Formula; Symmetry; Case; Functional; Remark; Result; expt.
AgCuZnSiSe₄; I4̄; -; r²SCAN; -; "lattice parameter a 5.589 Å; c lattice constant 11.58 Å; mass density 5.334 g/cm3; mean nearest-neighbor separation 2.381 Å"; -
MgSe₂; Pnnm; -; PBEsol; without LO-TO splitting; ω_max(Γ) 273 1/cm; -
BaSrZnGe; R3m; -; PBEsol; -; B0 25 GPa; -
ZrTi3S8; R-3m; -; LDA; -; E_form -1.49 eV atom⁻¹; -
YScAg₄; C2/m; biaxially strained by +1.5% in the (010) plane; optB86b-vdW; -; density of states within about 0.2 eV of the Fermi energy 0.436 states/eV per atom; -
CaIn₂O₄; P2₁/m; -; PBEsol; -; static dielectric constant 14.4; -
TiPb2S3Se3; P3m1; -; rVV10; -; E_form -0.41 eV atom⁻¹; -
Pd₂Ga₂Al; P3̄m1; -; PET-OMat-S (machine-learned potential); -; "G_Hill 37.91 GPa; Hill Young's modulus EH 101.8 GPa; C11 154.9 GPa; C12 78.09 GPa; C13 76.71 GPa; C33 208.5 GPa"; -
Cd₄HgSSe₄; R3m; biaxially strained by +1.6% in the (0001) plane; HSE06; -; "theoretical lowest direct band-gap energy E_dir 0.937 eV; total energy per atom referenced to zero strain 4.038 meV atom⁻¹; average of the two in-plane principal stresses (tension taken as positive) 1.410 GPa"; -
Ni7Ag; Fm-3m; -; PBEsol; -; "density of states within about 0.2 eV of the Fermi energy 1.518 states/eV per atom; spin polarization around the Fermi energy -77.19 %; largest atomic spin magnetic moment 0.641 μB"; -
ordered Ge₀.₂₅Si₀.₇₅; R3m; -; HSE06; -; theoretical band gap 1.10 eV; -
HfCuNi; I4mm; -; PBEsol; -; "direction-averaged ρλ 13.46 10⁻¹⁶ Ω m²; product of resistivity and electron mean free path in the ab plane 12.25 10⁻¹⁶ Ω m²; ρ × λ parallel to the c axis 16.79 10⁻¹⁶ Ω m²; Poisson's ratio (Voigt–Reuss–Hill average) 0.329; aggregate compressional wave velocity VP 4.612 km s⁻¹; transverse acoustic velocity vT in polycrystalline form 2.327 km s⁻¹"; -
Sc₂Si₃; Imm2; using the Y₂Si₃ cell parameters; HSE06; -; density of states within about 0.2 eV of the Fermi energy 0.317 states/eV per atom; -
PdAu₂Zn₂; R3̄m; at 6 gigapascals; r²SCAN; -; density of states within about 0.2 eV of the Fermi energy 0.205 states/eV per atom; -
SrAl; R3̄m; -; PBEsol; doubtful; unscreened plasma frequency along c 1.907 eV; -
TiPd; P4/nmm; on the lattice of TiAg; optB88-vdW; -; "density of states within about 0.2 eV of the Fermi energy 1.037 states/eV per atom; average vF 2.541 10⁵ m/s"; -
CGe₇; Pmm2; -; PET-OMat-S (machine-learned potential); -; B0 69 GPa; -
IrRhCdGa; F4̄3m; -; optB86b-vdW; -; volume per atom 15.2 Å³ per atom; -
Y3As2Bi; P-3m1; +1.6% biaxial strain in the (0001) plane; PBEsol; -; theoretical band gap 0.00 eV; -
NiAs-type NbS; P6₃/mmc; starting prototype: NiAs; r²SCAN; -; "product of resistivity and electron mean free path in the ab plane 7.521 10⁻¹⁶ Ω m²; ρ × λ parallel to the c axis 8.729 10⁻¹⁶ Ω m²"; -
Ni₂CuIn; P4/mmm; -; OFR2; -; "density of states within about 0.2 eV of the Fermi energy 0.364 states/eV per atom; average vF 4.294 10⁵ m/s"; -
ordered In₀.₇₅Ga₀.₂₅N; P4̄m2; -; PBEsol; -; volume per atom 14.4 Å³ per atom; -
rock-salt TiN; Fm-3m; +1% biaxial strain in the (111) plane; MEAM (force field); -; volume per atom 9.7 Å³ per atom; unstrained TiN (Fm-3m): volume = 9.51 Å³/atom (diffraction)
LaPtIn₃; I4mm; biaxially strained by -2% in the (001) plane; PBEsol; -; theoretical band gap 0.00 eV; -
RuP₄; C222₁; -; PBEsol; -; static dielectric constant 23.9; -
AuAlS₂; C2/c; -; GW (G₀W₀@HSE06); -; theoretical band gap 1.56 eV; -
Sm₂ZnAl; P4/mmm; -; PBEsol; -; B0 44 GPa; -
ScGe; Cmcm; biaxially strained by +1.6% in the (001) plane; r²SCAN; -; "longest Sc–neighbour distance in the first coordination sphere 3.085 Å; relative change in the (001) interplanar spacing -0.896 %"; -
Sc2CrAuC; P4/mmm; at 4 GPa; r²SCAN; -; lowest zone-center optical phonon frequency (negative if imaginary) 81.04 1/cm; -
Sr2SnO4; P21/m; at 4 GPa; r²SCAN; -; "lattice parameter a 6.040 Å; lattice constant b 5.921 Å; c lattice constant 6.888 Å; mass density 5.124 g/cm3; mean nearest-neighbor separation 2.077 Å; Sn-site bond length averaged over the 4 nearest neighbours 1.948 Å"; -
MgCdHg₂S₄; Pm; -; optB88-vdW; -; harmonic mean of the directional hole effective masses 0.268 m_e; -
NaGaO₂; R3̄m; -; PBEsol; -; volume per atom 12.4 Å³ per atom; NaGaO2 (Pna21): volume = 13.12 Å³/atom (diffraction)